At the PBE0 level, B2AlP2As in P3m1 shows a calculated minimum direct energy gap of 3.045 eV. At the DFT (LDA) level, GeSi2N4 in Pm shows a calculated band-gap energy of 3.46 eV. According to DFT-PBE, TiYSc2O6 in R32 (under 15 GPa pressure) has a volume per atom of 11.3 Å3/atom. At the DFT-PBEsol level, Al3AsSb2 in Cc shows a calculated band-gap energy of 1.11 eV. At the DFT-PBE level, LaBiAl2O6 in R32 ((0001) biaxial strain, ε = -1.5%) (remark: doubtful) shows a mh* (harmonic average over directions) of 1.991 m0. As measured, MgO (Fm-3m) at ambient pressure has a band gap of 7.77 eV. According to GW (G0W0@PBE), magnesia (under 6 GPa pressure) has a calculated minimum direct energy gap of 7.764 eV. According to PBE+D3(BJ), Nb3MoS8 in Cm ((100) biaxial strain, ε = -2.4%) has a density of states within about 0.4 eV of the Fermi energy of 0.502 states/eV per atom, a strain-induced change in total energy of 17.76 meV atom⁻¹ and a half-trace of the in-plane stress tensor (compression negative) of -6.510 GPa. According to DFT-PBE, A15 Mo3Ge in Pm-3n has a density of states within about 0.2 eV of the Fermi energy of 0.466 states/eV per atom, a VRH shear modulus G of 118.6 GPa, a Hill-averaged Young's modulus of 304.9 GPa, an elastic stiffness c11 of 431.1 GPa, an elastic stiffness c12 of 139.6 GPa and an elastic stiffness c44 of 103.3 GPa. At the RPBE level, RhCo in Imma shows a net magnetic moment μ of 1.14 Bohr magnetons per atom. Experiment gives TiC (Fm-3m) a Poisson's ratio of 0.186, a longitudinal speed of sound of 10.12 km/s (ceramic, ultrasonic pulse-echo), a transverse speed of sound of 6.1 km/s (ceramic, 96% dense, pulse-echo ultrasonic) and a Debye temperature of 923 K. At the DFT-PBE level, rock salt titanium monocarbide in Fm-3m shows a Poisson's ratio (Voigt–Reuss–Hill average) of 0.210, a longitudinal wave speed cL in a polycrystal of 10.01 km/s, a polycrystalline transverse sound velocity of 6.061 km/s and a Debye temperature derived from elastic moduli of 920.2 K. According to DFT-PBE, Tl6VNbO8 in Amm2 has a calculated minimum direct energy gap of 2.223 eV. Experiment gives CsPbBr3 (Pnma) a hole mass of 0.26 m_e (angle-resolved photoelectron spectroscopy). At the revPBE+SOC level, cubic CsPbBr3 in Pm-3m shows a mh* (harmonic average over directions) of 0.167 m0.